| Compound | Symmetry | Case | measured | Functional | Remark | Result |
|---|---|---|---|---|---|---|
| AlZn2SbSO5 | P1 | - | - | PBEsol | - | transverse elastic wave velocity in the polycrystal 3.217 km s⁻¹; Debye temperature (elastic) 469.6 K |
| AlN | P42/mnm | +3% uniaxial strain along [110] | unstrained AlN (2H, P63mc): band gap 6.2 eV (direct) | DD-RSH-CAM | - | calculated E_gap 5.84 eV |
| YNbP2 | R-3m | - | - | PET-MAD-S 1.6 (machine-learned potential) | - | formation energy -1.31 eV per atom |
| CuAsS | P-3m1 | -1.6% biaxial strain in the (10-10) plane | - | r2SCAN | - | frequency of the lowest Γ-point optical mode (negative values denote imaginary frequencies) 54.39 cm^-1 |
| La2GaAl2Ge | P-6m2 | +0.5% biaxial strain in the (0001) plane | - | r2SCAN+SOC | - | density of states within about 0.2 eV of the Fermi energy 0.402 states/eV per atom |
| TiTe2Se | P21/m | - | - | r2SCAN+D3(BJ) | - | calculated E_gap 0.00 eV |
| InGa2Sb3 | C222 | - | - | PET-MAD-S 1.6+D3(BJ) (machine-learned potential) | - | formation energy -0.20 eV per atom |
| InAlPAs | Pmc21 | - | - | PBEsol | - | formation energy -0.34 eV per atom |
| hcp In | P63/mmc | - | In (I4/mmm): plasma energy 10.9 eV (unrestricted Drude plus two-Lorentz fit) | BEEF-vdW | - | density of states within about 0.2 eV of the Fermi energy 0.476 states/eV per atom; intraband plasma frequency ωp (isotropic average) 10.09 eV; basal-plane Drude plasma energy ħω_p 9.700 eV; intraband plasma frequency ωp (E ∥ c) 10.83 eV; ρ × λ (directional average) 7.200 10⁻¹⁶ Ω m²; ab-plane ρ × λ 7.771 10⁻¹⁶ Ω m² |
| RuCu7 | Fm-3m | - | - | vdW-DF-cx | - | volume per atom 11.8 Å3/atom |
| NaSrInF6 | P312 | at 2.5 GPa | - | PBEsol | without LO-TO splitting | highest Γ-point phonon frequency 502 cm^-1 |
| Ti2WB2 | P4/mbm | - | - | HSE06 | - | calculated E_gap 0.00 eV |
| SrPbV2O8 | P-3 | - | - | LDA+U | doubtful | hole conductivity effective mass (directional harmonic mean) 2.960 m₀ |
| rhombohedral Al4C3 | - | -2% biaxial strain in the (10-10) plane | - | r2SCAN | - | frequency of the lowest Γ-point optical mode (negative values denote imaginary frequencies) 177.8 cm^-1; average κL at room temperature 32.93 W/m·K; phonon thermal conductivity perpendicular to the c-axis at room temperature 33.54 W/m·K; lattice thermal conductivity κL along c at room temperature 31.70 W/m·K; mean κ_lat of the monoisotopic crystal at room temperature 32.98 W/m·K |
| TaSnSe2 | P-6m2 | -1.5% uniaxial strain along [1-100] | - | rev-vdW-DF2 | - | density of states within about 0.2 eV of the Fermi energy 0.431 states/eV per atom; average Fermi velocity 5.086 10⁵ m/s; energy difference ΔE with respect to the unstrained lattice 1.911 meV/atom; axial stress under uniaxial loading (tensile positive) -1.755 GPa |
| V2Ir3 | I4/mmm | - | - | HISS | - | density of states within about 0.2 eV of the Fermi energy 0.830 states/eV per atom |
| K3RbAg2Sb2 | Pm | - | - | PBEsol | - | formation energy -0.37 eV per atom |
| Ga2AlAs3 | I-4m2 | +1% biaxial strain in the (001) plane | - | PBEsol | without LO-TO splitting | highest Γ-point phonon frequency 367 cm^-1 |
| BeCuAgSnTe4 | I-4 | - | - | LMBJ | - | electron effective mass m* 0.23 m₀ |
| Al8As5Sb3 | R3m | - | - | PBEsol+D3(BJ) | doubtful: it includes the strain energy of another functional's geometry | formation energy -0.19 eV per atom |
| NiHgF6 | R-3 | - | - | r2SCAN | - | calculated direct band gap 1.849 eV |
| fluorite-type NiSi2 | - | - | - | HSE12+SOC | - | frequency of the lowest Γ-point optical mode (negative values denote imaginary frequencies) 319.8 cm^-1 |
| MgPt6Sn | P4/mmm | - | - | PBEsol | - | volume per atom 15.5 Å3/atom |
| HfZrVN3 | P3m1 | - | - | PET-OMat-S (machine-learned potential) | not the ground state | volume per atom 11.0 Å3/atom |